DFT results

formula  symmetry  system  functional  volume [Å³ per atom]  experimental value
Ge2H6NaRb  Pm, no. 6  -  GGA-PBEsol  16.0  -
Mg2Pd2Ga  Immm  -  GGA-PBEsol  17.2  -
Hg4S5Zn  I-4m2, no. 119  uniaxial strain ∥ [100]: -0.5%  HSE  24.6  -
perovskite KZnF3  Pm-3m  at 10 GPa  optB88-vdW  12.4  KZnF3 (Pm-3m) at ambient pressure: volume = 13.29 Å³/atom (diffraction)
Ge4Ni2TiZr  P4mm, no. 99  at p = 10 GPa  rev-vdW-DF2  14.5  -
F4S3SeZn4  P1, no. 1  -  GGA-PBEsol  20.2  -
CaGe  Cmcm  -  MACE-MPA-0 (machine-learned potential)  24.9  -
NaCl-type InSe  -  uniaxial strain ∥ [001]: +2%  r2SCAN-L  25.7  -
AlIn3N7Sc3  R3m, no. 160  -  r²SCAN  11.5  -
Ra2HgSeO6  Fm-3m  -  AM05+U  14.7  -
Ga2InSeTe2  Cm, no. 8  (001) biaxial strain, ε = -3%  r2SCAN+rVV10  30.2  -
CaPt2ScTa  I-4m2, no. 119  -  HSE  21.6  -
BiLi2Rb4Sb  Amm2, no. 38  uniaxial strain ∥ [001]: +3%  HSE  41.2  -
Ge2Sc  Cmcm, no. 63  uniaxial strain ∥ [001]: +3.6%  HSE  18.6  -
Mo2NbRu4Si5  I4/mmm, no. 139  -  PET-OMAD-S (machine-learned potential)  13.3  -
K2AgRhF6  Fm-3m  -  r²SCAN  15.9  -
CdPbS2  P4/mmm, no. 123  -  vdW-DF-cx  23.0  -
Ta2ZrC3  P4/nmm  -  WC  11.6  -
TaAl  Cmmm  -  LDA  16.0  -
MgSe7Y4  Cm, no. 8  uniaxial strain ∥ [010]: +3%  r²SCAN  25.6  -
W2Ru3Ir3  Amm2  -  GGA-PBEsol  14.1  -
YScCu2Ga2  P-3m1  at 3 GPa  r²SCAN  17.2  -
B2Cr3V  Fmm2, no. 42  uniaxial strain ∥ [001]: +0.8%  LDA  9.2  -
AlAu4InSc6  I4/mmm, no. 139  -  HISS  20.0  -